Simulation summary

orthorhombic barium silicide, +1.6% equibiaxial strain in (010) by r²SCAN => a-axis length 9.193 Å, length of lattice vector b 6.679 Å, c 11.79 Å, volumetric mass density 3.552 g cm⁻³, mean nearest-neighbour (NN) spacing 2.741 Å, shortest center-to-vertex distance in the Si coordination polyhedron 2.391 Å [measured: BaSi2 (Pnma): a = 8.92, b = 6.75, c = 11.57 Å (diffraction, on the paper's own axes); unstrained BaSi2 (orthorhombic BaSi2 type, Pnma): density 3.54 g/cm³]
InAlN₂ [Pmc2₁, #26], -0.8% equibiaxial strain in (010) by r²SCAN => a-axis length 3.268 Å, length of lattice vector b 5.808 Å, c 5.331 Å, volumetric mass density 5.574 g cm⁻³, mean nearest-neighbour (NN) spacing 1.951 Å, shortest center-to-vertex distance in the In coordination polyhedron 2.128 Å